First-principles data

| Crystal | Space group | System | Functional | Result | measured |
|---|---|---|---|---|---|
| PdIn intermetallic | P6/mmm, #191 | Tl replacing In (site 2 of 2), substituted fraction x = 1/18 | r2SCAN | lattice constant a 5.608 Å; lattice constant c 4.491 Å; mean distance from the doped site to its 6 nearest neighbours 2.803 Å; change in volume per atom 0.376 % | - |
| GaAl₂P₂Sb | I-4m2, #119 | - | r2SCAN | lattice constant a 4.025 Å; lattice constant c 17.16 Å | - |
| B2 FeAl | - | Ir replacing Al, substituted fraction x = 1/16 | PBEsol | lattice constant a 2.848 Å; mean distance from the doped site to its 8 nearest neighbours 2.471 Å; change in volume per atom 0.283 % | - |
| CoGa₄Al intermetallic | I4/mcm, #140 | - | r2SCAN | lattice constant a 6.276 Å; lattice constant c 9.345 Å | - |
| wadsleyite (Mg₂SiO₄) | Imma, #74 | - | HSE06 | lattice constant a 5.698 Å; lattice constant b 11.43 Å; lattice constant c 8.258 Å | a = 5.7, b = 11.438, c = 8.257 Å (diffraction, on the paper's own axes) |
| C15 TiCo2 | Fd-3m | In substituting for Co, 1 in 16 | r2SCAN | lattice constant a 6.771 Å; mean distance from the doped site to its 6 nearest neighbours 2.504 Å; change in volume per atom 9.057 % | - |
| copper zinc aluminum sulfide (CuZn₂AlS₄) | I-42m, #121 | Pb replacing Al, substituted fraction x = 1/5 | r2SCAN | lattice constant a 5.379 Å; lattice constant c 10.78 Å; mean distance from the doped site to its 4 nearest neighbours 2.661 Å; change in volume per atom 2.769 % | - |
| TiCoGe | P31m | Cd substituting for Ti, 1 in 9 | PBEsol | lattice constant a 6.110 Å; lattice constant c 3.736 Å; mean distance from the doped site to its 15 nearest neighbours 2.884 Å; change in volume per atom 1.301 % | - |
| Sr₂Zn₃Al intermetallic | P-6m2, #187 | - | r2SCAN | lattice constant a 4.542 Å; lattice constant c 8.573 Å; density 4.319 g/cm³; mean distance to the nearest neighbour 2.870 Å; mean distance from Zn to its 3 nearest neighbours 2.622 Å | - |
| lanthanum tin germanide (La₂SnGe₂) | P4/mbm, #127 | - | r2SCAN | lattice constant a 7.687 Å; lattice constant c 4.496 Å | - |
| Sc₃Cu₂Zn₃ intermetallic | P-62m, #189 | - | r2SCAN | lattice constant a 6.719 Å; lattice constant c 3.505 Å | - |
| Pt₂PdAu₉ intermetallic | P4/mmm, #123 | - | r2SCAN | lattice constant a 4.068 Å; lattice constant c 12.23 Å | - |